Simulation summary

When a (10-10) slab of AuBi2Sb in R-3m, no. 166 (11.2 Å film) is calculated with HSE06, the calculated energy band gap is 0.00 eV.
When a (10-10) slab of UHg2 in P6/mmm, no. 191 (8.8 Å film) is calculated with PBEsol, the calculated energy band gap is 0.00 eV.
When a (010) slab of ordered K0.4Li0.6Br in C2/m, no. 12 (6.3 Å film) is calculated with HSE06, the calculated energy band gap is 4.95 eV.
We ran LDA on a (001) slab of Pb2SnS3 in Immm, no. 71 (12.4 Å film) and found that its calculated energy band gap is 0.76 eV.
When the (100) surface of LiCe2O3H in Immm (6.9 Å film) is calculated with PBEsol, the calculated energy band gap is 0.00 eV.
When a (11-20) slab of ordered Mg0.25Cd0.5Hg0.25Te in P3m1, no. 156 (9.2 Å film) is calculated with HSE06, the calculated energy band gap is 2.23 eV.
When BaO10 in P4/mmm, no. 123 is calculated with rev-vdW-DF2, the calculated energy band gap is 0.00 eV.
When the (100) surface of In4GaN5 in Imm2 (3.4 Å film) is calculated with HSEsol, the calculated energy band gap is 2.12 eV. Measurements on Ga0.2In0.8N (alloy, P63mc) find a band gap of 0.98 eV (film, 10 K, photoluminescence).